Computed values

1. monoclinic Ag1 As1 Hg1 S3 (Cc, monoclinic), +0.8% biaxial strain in the (010) plane: r²SCAN longest S–X distance (X = first-shell neighbor) 2.957 Å, (010) out-of-plane strain -0.606 %
2. trigonal Al2 Ga1 In3 N6 (P3m1, trigonal): PET-OMat-S (machine-learned potential) incompressibility 144 GPa
3. orthorhombic Co3 Ni2 Si10 (Immm, orthorhombic): GGA-PBE longest Co–X distance (X = first-shell neighbor) 2.323 Å
4. monoclinic Al7 N8 Sc1 (Cm, monoclinic), +3% shear strain between [100] and [001]: GGA-PBEsol mean NN distance 1.897 Å, minimum first-shell distance around Sc 2.037 Å, longest Sc–X distance (X = first-shell neighbor) 2.065 Å
5. Sb1 Sc1 Se2 Te1, 2D sheet, +2% biaxial strain in its plane: GGA-PBEsol (remark: doubtful) conduction band minimum below the vacuum level 4.3 eV
6. monoclinic Ag1 In1 Sn1 (Cm, monoclinic), +2% biaxial strain in the (010) plane: PET-MAD-S 1.6 (machine-learned potential) (remark: doubtful) strain energy 3.157 meV atom⁻¹, mean in-plane normal stress in the tension-positive convention 0.990 GPa
7. hexagonal Co4 Ge1 Sn1 (P6̄m2, hexagonal): r²SCAN electronic density of states near the Fermi level (within about 0.2 eV) 1.518 states/eV per atom, spin polarization near the Fermi level -75.40 %, maximum atom-resolved spin moment 1.699 μB
8. monoclinic Ba1 Ca1 Hf1 O6 Zr1 (Pm, monoclinic), +2% uniaxial strain along [100]: GGA-PBEsol strain energy 2.794 meV atom⁻¹, uniaxial stress (+ tensile, − compressive) 3.374 GPa
9. orthorhombic O24 Sn11 V1 (Pmm2, orthorhombic): r²SCAN (remark: doubtful) electronic density of states near the Fermi level (within about 0.4 eV) 0.065 states/eV per atom, spin polarization near the Fermi level 56.67 %
10. monoclinic Se5 Ta1 V1 (Pm, monoclinic), at 3 GPa: GGA-PBEsol a-axis length 6.787 Å, lattice constant b 3.582 Å, c 7.390 Å, mass per unit volume 6.226 g cm⁻³, mean NN distance 2.388 Å, minimum first-shell distance around Se 2.300 Å
11. cubic BaSnO₃, -1.2% biaxial strain in the (110) plane: GGA-PBE mass per unit volume 7.059 g cm⁻³, mean NN distance 2.241 Å, minimum first-shell distance around Sn 2.062 Å, longest Sn–X distance (X = first-shell neighbor) 2.082 Å, (110) out-of-plane strain 0.717 %; vs measured: unstrained BaSnO3 (cubic perovskite, Pm-3m): density 7.23 g/cm³ (calculated from measured lattice constant)
12. tetragonal Al1 Ga1 P2 (P4̄m2, tetragonal), +1% biaxial strain in the (001) plane, other dimensions held: TASK hole effective mass (harmonic mean over directions) 0.310 m0
13. wurtzite-derived beta-CuGaO₂, -1% biaxial strain in the (100) plane: PET-OMat-S (machine-learned potential) (remark: without LO-TO splitting) top zone-centre optical mode 660 cm⁻¹; vs measured: unstrained CuGaO2 (rhombohedral delafossite, R-3m): highest zone-centre phonon 729 cm⁻¹ (Raman spectroscopy)
14. ZrSeTe (P3m1): PBE+D3(BJ) electronic density of states near the Fermi level (within about 0.2 eV) 0.259 states/eV per atom, average Fermi velocity 4.218 10⁵ m/s, Drude plasma energy ħω_p averaged over directions 2.252 eV, ω_p (basal plane) 2.679 eV, ω_p ∥ c 0.930 eV, ρ × λ (directional average) 48.01 10⁻¹⁶ Ω m²
15. monoclinic S1 Se1 Sn1 (Cc, monoclinic), -0.8% uniaxial strain along [010]: LDA (remark: doubtful) hole effective mass (harmonic mean over directions) 0.490 m0
16. SnSi11 (Cm): GFN1-xTB (tight binding) volume 23 A^3/atom